| compound | symmetry | functional | remark | result | lab value |
|---|---|---|---|---|---|
| In | Pm-3m, cubic | revPBE | doubtful | average v_F 12.54 10⁵ m/s | - |
| monoclinic HfO₂ | P2₁/c, monoclinic | PBEsol | doubtful | volume 11.4 Å³ per atom | volume = 11.53 Å³/atom (diffraction) |